Calculated properties

formula	space group	case	method	mean atomic volume [A^3/atom]	lab value
orthorhombic KCuSe	Cmcm, #63	-	r²SCAN	34	KCuSe (P63/mmc): volume = 24.06 Å³/atom (diffraction)
tetragonal Pt5Au	P4/mmm, #123	-	OFR2	15	-
beta-WSi2	-	under uniaxial strain of +0.5% in the [1-100] direction	MACE-MPA-0 (machine-learned potential)	13	unstrained WSi2 (I4/mmm): volume = 13.48 Å³/atom (diffraction)
Sn3S2Se4	P-3m1	-	rVV10	26	-
rhombohedral AlB	R3m, #160	-	r2SCAN+SOC	11	-
tetragonal SrPdSi3	I4mm, #107	-	r2SCAN+SOC	19	-
CdZn2PBr3	Pm	-	optPBE-vdW	29	-
hexagonal Rb2CdZnAs2	P-6m2, #187	-	BEEF-vdW	33	-
Rb2LiAgThO4	Cm	-	HSE12	18	-
L21 TiCu2Al	-	-1.6% (001) biaxial strain	MS0	13	unstrained TiCu2Al (Fm-3m): volume = 13.66 Å³/atom (diffraction)
chalcopyrite ZnSnSb2	-	+1.2% (001) biaxial strain	LDA	30	-
GeC	R-3m	+3% biaxial strain in the (10-10) plane	PET-OMat-S (machine-learned potential)	13	-